Simulation summary

At the SCAN level, YAlO3 in Pnma shows a formation energy of -3.7 eV/atom. In the lab, YAlO3 (Pnma) shows a formation enthalpy of -1813.4 kJ/mol (perovskite, 298 K).
At the PET-OMat, harmonic, on a structure that the potential relaxed and DFT didn't level, B3 aluminium phosphide shows a TO phonon at Γ of 427 cm⁻¹. As measured, AlP (F-43m) has a zone-centre TO phonon of 54.6 meV (300 K).
At the r2SCAN+D3 level, uranium diarsenide (UAs$_2$) in P4/nmm, tetragonal shows a volume of 21 Å³/atom. In experiments on it, the volume is 21.15 Å³/atom (diffraction).
At the B3LYP level, B2 ruthenium aluminide in Pm$\bar{3}$m, cubic shows a volume of 14 Å³/atom. When RuAl (Pm-3m) is measured, the volume is 13.39 Å³/atom (diffraction).
According to an optimally tuned hybrid, cristobalite-type boron phosphate (geometry optimized with r2SCAN) has a computed band gap of 11.8 eV.
At the MS2 level, BaV$_2$O$_6$·H$_2$O in P2$_1$2$_1$2$_1$, orthorhombic shows a volume of 14 Å³/atom.
According to BLYP, BaTe$_4$O$_9$ in C2/c, monoclinic has an electronic permittivity of 4.08.
According to r2SCAN0, russellite BWO has a volume of 14 Å³/atom. In experiments on Bi2WO6 (Pca21), the volume is 13.53 Å³/atom (296 K, diffraction).